Computed values

Q: What does optB88-vdW give for Lu$_{2}$PbI$_{2}$ (R-3m) ((0001) biaxial strain, ε = -1.5%)?
A: The volume is 34.1 Å³ per atom.

Task: estimate the PBEsol result for CaHfSb (P4/nmm) (remark: without LO-TO splitting).
Answer: highest zone-center phonon frequency 198 cm⁻¹

Q: What does HSE06 give for Hf$_{2}$WPd (P4/mmm) (+4.5% strain along the [110] axis, no transverse cell relaxation)?
A: The calculated band gap is 0.00 eV.

In experiments on NaS (R-3m), the volume is 26.23 Å³/atom (diffraction).
Task: estimate the PET-MAD-S 1.6 (machine-learned potential) result for α-sodium disulfide.
Answer: volume 22.3 Å³ per atom

Q: What does DD-RSH-CAM give for ScIn2N3 (P3m1) (+1% biaxial strain in the (0001) plane)?
A: The calculated smallest direct gap is 1.524 eV.

Task: estimate the PBEsol result for YNiBi (P6$_{3}$/mmc) (remark: without LO-TO splitting).
Answer: highest zone-center phonon frequency 213 cm⁻¹

Task: estimate the GAM result for CuAsN$_{2}$ (I-42d).
Answer: shear modulus (Hill average) 67.07 GPa, Young's modulus (Hill average) 172.0 GPa, elastic constant C11 189.4 GPa, elastic constant C12 88.70 GPa, elastic constant C13 107.7 GPa and elastic constant C33 202.7 GPa

Task: estimate the MACE-MPA-0 (machine-learned potential) result for TaNb$_{3}$AsBi$_{3}$ (Pmm2) (+1.2% strain applied along the [010] axis).
Answer: energy relative to the unstrained cell 0.538 meV/atom and uniaxial stress, positive in tension 0.666 GPa